Task: estimate the revTPSS result for LaPtSb (P3m1).
Answer: calculated Eg 0.00 eV

Experimentally, unstrained V (Im-3m) has a volume of 13.88 Å³/atom (diffraction).
Task: estimate the AM05 result for vanadium (V) (Im-3m) (-0.75% axial strain in the [111] direction).
Answer: atomic volume 12.9 Å^3/atom